Computed values

| Formula | Symmetry | measured | Functional | B$_{0}$ [GPa] |
|---|---|---|---|---|
| MgScAlS$_{4}$ | Imma | - | r2SCAN | 85 |
| inverse Heusler Fe$_{2}$RuSi | - | - | r2SCAN | 230 |
| Mn$_{2}$Ni$_{3}$Pt$_{2}$ | C2/m | - | r2SCAN | 179 |
| YPTeS$_{3}$ | P$\bar{1}$ | - | r²SCAN+rVV10 | 17 |
| Cs$_{4}$PbCl$_{6}$ | R$\bar{3}$c | bulk modulus 13.2 GPa (trigonal phase I, single crystal, 300 K, high-pressure single-crystal X-ray diffraction) | r²SCAN+rVV10 | 16 |
| Li$_{8}$TaO$_{6}$ | P$\bar{1}$ | - | r2SCAN | 106 |
| Ti$_{4}$ZnGe$_{7}$ | I$\bar{4}$m2 | - | r2SCAN | 119 |
| WNiB$_{2}$ | Pnma | - | r2SCAN | 326 |